First-principles data

InAl3P3As [P3m1] by hybrid DFT (HSE06) -> volume 22.3 Å³ per atom
Ba2Cd [C2/m] by DFT (PBEsol) -> volume 43.5 Å³ per atom; vs measured: Ba2Cd (I4/mmm): volume 46.23 Å³/atom (diffraction)